{"compound": "hexagonal-diamond germanium", "space_group": "P63/mmc", "method": "PBEsol", "volume [Å³ per atom]": 22.8, "expt.": "Ge (Fd-3m): volume = 22.63 Å³/atom (298 K, diffraction)"}
{"compound": "lithium magnesium nickel hydride Li2MgNi3H9", "space_group": "P-3m1", "system": "+1.5% (0001) biaxial strain", "method": "PBEsol", "volume [Å³ per atom]": 6.9}
{"compound": "lithium manganese carbide LiMn3C", "space_group": "Pm-3m", "method": "MS-PBEl", "remark": "doubtful", "volume [Å³ per atom]": 11.8}
{"compound": "ordered Mo0.25W0.75Te2", "space_group": "Cm", "method": "rVV10", "volume [Å³ per atom]": 27.0}
{"compound": "Ga2AlB2P5", "space_group": "R3m", "system": "uniaxial strain ε = -2% along [0001]", "method": "r2SCAN", "volume [Å³ per atom]": 16.6}
{"compound": "ordered Sn0.25Ge0.5Si0.25Te2", "space_group": "P-4", "method": "r2SCAN", "remark": "doubtful: it relaxed to a cell whose proportions differ from the given one's by over 8%", "volume [Å³ per atom]": 36.8}
{"compound": "Ru-In compound RuIn3", "space_group": "P42/mnm", "system": "-0.75% (110) biaxial strain", "method": "r2SCAN", "volume [Å³ per atom]": 22.3}
{"compound": "ordered Mg0.6Zn0.4Se0.2Te0.1S0.7", "space_group": "Pm", "method": "PBEsol", "volume [Å³ per atom]": 22.7}
{"compound": "ordered In0.4Al0.6As0.2Sb0.8", "space_group": "R3m", "method": "PBEsol", "volume [Å³ per atom]": 30.0}
{"compound": "B5Al3PSb7", "space_group": "Pmm2", "method": "MACE-MPA-0 (machine-learned potential)", "volume [Å³ per atom]": 21.1}
{"compound": "lutetium copper phosphide LuCu3P2", "space_group": "P-3m1", "method": "r2SCAN-L", "volume [Å³ per atom]": 14.7}
{"compound": "molybdenum iridium oxide Mo2IrO6", "space_group": "P-3m1", "method": "PBEsol", "remark": "not the ground state", "volume [Å³ per atom]": 9.8}
{"compound": "TaZr2SiGe", "space_group": "Pmc21", "method": "r2SCAN", "volume [Å³ per atom]": 18.0}
{"compound": "Mo4Ru5Al", "space_group": "P4/mmm", "method": "r2SCAN", "volume [Å³ per atom]": 14.4}
{"compound": "calcium tin bismuth oxide CaSnBi2O8", "space_group": "Cmmm", "method": "vdW-DF-cx", "volume [Å³ per atom]": 14.3}
{"compound": "BaBi2Sc2Se7", "space_group": "R32", "method": "HSE06", "volume [Å³ per atom]": 41.8}